As10Te3 (R-3m, No. 166) was studied in MS-B86bl, where its density of states within about 0.4 eV of the Fermi energy equals 0.164 states/eV per atom.
Te substituting for As in Ga3AlP2As2 (P-4m2) (1 in 8) was studied in r2SCAN meta-GGA, where its computed max. energy gap near EF equals 1.490 eV and its computed energy separation between the highest filled and lowest empty states equals 0.000 eV.
Within DFT-LDA, ZrSn3Te4S4 (P2/m, No. 10) is found to have a density of states within about 0.4 eV of the Fermi energy of 0.328 states/eV per atom.
A (110)-oriented surface of PtAgCu2 (P4/mmm, No. 123) (film 5.9 angstroms in thickness) was studied in HISS (remark: doubtful: it includes the strain energy of another functional's geometry), where its surface energy σ equals 1.47 J m⁻².
The (110) surface of AgCu2 (I4/mmm) (9.6 Å film) was studied in r2SCAN meta-GGA, where its average nearest-neighbor distance ⟨dNN⟩ equals 2.498 Å, its separation of the film's two opposite outermost atomic planes equals 7.965 Å and its shortest interatomic distance d_min equals 2.393 Å.
Within HSE06 hybrid DFT, a (100)-oriented surface of baddeleyite-type TaNO (film 14.7 angstroms in thickness) is found to have a computed smallest valence-to-conduction band gap at the same k-point of 2.736 eV. When bulk TaNO (P21/c) is measured, the smallest direct gap is 2.67 eV (powder, optical).
A neutral Ti-on-Zr antisite in ZrTi2GeO8 (C222) (72-atom cell) was studied in r2SCAN meta-GGA, where its computed max. energy gap near EF equals 2.818 eV and its computed energy separation between the highest filled and lowest empty states equals 2.818 eV.
Within rev-vdW-DF2, Sn-site Sb (3-fold site) in Sn3O4 (P2_1/c, No. 14) (substitution level 1/12) is found to have a computed max. energy gap near EF of 1.068 eV and a computed energy separation between the highest filled and lowest empty states of 0.000 eV. In the lab, Sn3O4 (P21/c) shows a band gap of 2.61 eV (nanostructure, diffuse reflectance).
Within HSE06 hybrid DFT, TaSiP (P4/nmm, No. 129) is found to have a computed electronic band gap of 0.00 eV.
A neutral Zn monovacancy (8-fold site) in Sr3YZn4 (P4/mmm, No. 123) (periodic cell with 32 atoms) was studied in optPBE-vdW, where its density of states within about 0.4 eV of the Fermi energy equals 0.735 states/eV per atom.
A neutral H monovacancy in CaCdPH (P6_3mc, No. 186) (32-atom host supercell, chemical potentials taken from the elemental phases) was studied in r2SCAN meta-GGA, where its ΔEf equals 0.76 eV.
Within DFT-LDA, a neutral Pt monovacancy (next to 5 Se and 1 Te) in a sheet of Pt2Se3Te (periodic cell with 24 atoms) (remark: doubtful) is found to have a work function of 5.29 eV.
FeCoPt6 (Fm-3m, No. 225) was studied in rVV10 (remark: doubtful: it includes the strain energy of another functional's geometry), where its heat of formation equals -0.08 eV atom⁻¹.
Mg4Si4SeO11 (P1, No. 1) (mid pair) was studied in HSE06 hybrid DFT (remark: doubtful: the cells may differ in a second way, such as a distortion that only some of them made, so their differences needn't come from the stated change), where its computed max. energy gap near EF equals 3.970 eV.
A sheet of BiSb3Te6 (Pm) (1 layer) was studied in DFT-LDA, where its heat of formation equals -0.08 eV atom⁻¹.
Ba2AuCu (R3m, No. 160) was studied in SevenNet-0 (machine-learned potential), where its heat of formation equals -0.43 eV atom⁻¹.